Task: estimate the PBE+D3(BJ) result for CuScF2I2 (P4mm).
Answer: formation enthalpy -2.0 eV per atom

Task: estimate the GGA-PBEsol result for RhCu5Al2 (R-3m, no. 166).
Answer: formation enthalpy -0.2 eV per atom

Task: estimate the GGA-PBEsol result for Ca3Mn2O8 (R-3m).
Answer: formation enthalpy -2.3 eV per atom

Q: What does PBE+U give for CaFe2Ge2O8 (P-3)?
A: The formation enthalpy is -2.2 eV per atom.

Q: What does GGA-PBE give for PbYGaO4 (I4mm, no. 107)?
A: The formation enthalpy is -2.1 eV per atom.

Task: estimate the GGA-PBEsol result for TiSiC2 (P63mc, no. 186) (remark: doubtful: it includes the strain energy of another functional's geometry).
Answer: formation enthalpy -0.1 eV per atom

Task: estimate the PBE+D3(BJ) result for Na4Au2CTe (Amm2).
Answer: formation enthalpy 0.0 eV per atom

Q: What does SevenNet-0 (machine-learned potential) give for YGaO3 (I4/mcm, no. 140)?
A: The formation enthalpy is -2.6 eV per atom.

Task: estimate the revPBE result for Zr3NbTi4Si8 (Pmm2).
Answer: formation enthalpy -0.5 eV per atom

Task: estimate the r²SCAN result for FeSi-type osmium monosilicide (P213, no. 198).
Answer: formation enthalpy -0.4 eV per atom
Experiment gives OsSi (P213) a formation enthalpy of -65.2 kJ/mol (298 K).

Q: What does PET-MAD-S 1.6+D3(BJ) (machine-learned potential) give for AuBiBr4 (Cmmm, no. 65)?
A: The formation enthalpy is -0.6 eV per atom.

Task: estimate the PBE+D3(BJ) result for TaVMo2O11 (R3m, no. 160).
Answer: formation enthalpy -2.2 eV per atom

Task: estimate the GGA-PBE result for PtNi3Al4 (Pm, no. 6).
Answer: formation enthalpy -0.7 eV per atom

Task: estimate the LDA result for Sb2I2F11 (C2) (remark: doubtful: it includes the strain energy of another functional's geometry).
Answer: formation enthalpy -2.2 eV per atom

Q: What does r²SCAN give for In5GaPAs5 (Cm, no. 8) (remark: doubtful: it includes the strain energy of another functional's geometry)?
A: The formation enthalpy is -0.4 eV per atom.

Q: What does GGA-PBEsol give for PbZnSSe (P4/mmm, no. 123)?
A: The formation enthalpy is -0.3 eV per atom.

Task: estimate the revPBE+D3(BJ) result for GaAl4BN6 (Cm, no. 8) (remark: doubtful: it includes the strain energy of another functional's geometry).
Answer: formation enthalpy -1.0 eV per atom

Task: estimate the WC result for WNiCuAl (P4mm, no. 99) (remark: doubtful: it includes the strain energy of another functional's geometry).
Answer: formation enthalpy -0.1 eV per atom

Task: estimate the rev-vdW-DF2 result for Zr2S3Se (P3m1, no. 156).
Answer: formation enthalpy -1.6 eV per atom

Q: What does GGA-PBE give for Fe2RuPd (P4/mmm, no. 123) (remark: not the ground state)?
A: The formation enthalpy is 0.1 eV per atom.

Q: What does GGA-PBE give for Ni2STe (P-6m2, no. 187)?
A: The formation enthalpy is -0.2 eV per atom.

Q: What does PBE+U give for GdTlIn8Se6 (I4/m, no. 87)?
A: The formation enthalpy is -0.7 eV per atom.

Q: What does PET-OMAD-S (machine-learned potential) give for WAl3 (I4/mmm, no. 139)?
A: The formation enthalpy is -0.1 eV per atom.

Q: What does LDA give for copper antimony diselenide (R3m, no. 160)?
A: The formation enthalpy is 0.0 eV per atom.
In experiments on CuSbSe2 (Pnma), the formation enthalpy is -98.4 kJ/mol (at 298 K, by electromotive force measurements).